DFT results

According to MS0, MgV3N (space group No. 221) (using the MgTi3N cell parameters) has a density of states within about 0.2 eV of the Fermi level of 0.677 states/eV per atom, a spin polarisation near the Fermi level of 26.59 % and a largest spin moment on one atom of 1.373 μB.
At the optB88-vdW level, CuInBr4 (space group No. 12) shows a lowest optical phonon at the zone centre (negative if imaginary) of 37.22 cm⁻¹.
At the PBEsol level, manganese aluminium boride MAB phase (space group No. 65) (+2% [001] uniaxial strain) shows a lattice constant a of 2.856 Å, a lattice constant b of 10.97 Å, a lattice constant c of 2.854 Å, a density of 5.885 g/cm³, a mean distance to the nearest neighbour of 1.992 Å and a shortest distance from Mn to its first shell of neighbours of 2.121 Å. As measured, Mn2AlB2 (orthorhombic Fe2AlB2-type MAB phase, Cmmm) has a = 2.919, b = 11.06, c = 2.901 Å (ceramic, XRD Rietveld refinement, on the paper's own axes).
At the vdW-DF-cx level, MnIr2Al3 (space group No. 123) (ε_biax = -3.6% in the (110) plane, all other strains zero) shows a density of states within about 0.2 eV of the Fermi level of 0.416 states/eV per atom, a spin polarisation near the Fermi level of -67.42 % and a largest spin moment on one atom of 1.405 μB.
At the SevenNet-l3i5 (machine-learned potential) level, CaRuO4 (space group No. 141) shows a formation energy of -1.59 eV/atom.
At the PET-OMat-S (machine-learned potential) level, LuPt2Al2 (space group No. 129) shows a volume of 18.1 Å³/atom.
At the HSE06 level, YbRuO3 (space group Pnma) (remark: doubtful) shows a calculated band gap of 1.00 eV.
According to HSE06, Cd2Hg3ZnS6 (space group No. 8) (at a pressure of 8 GPa) has a calculated smallest direct gap of 1.547 eV.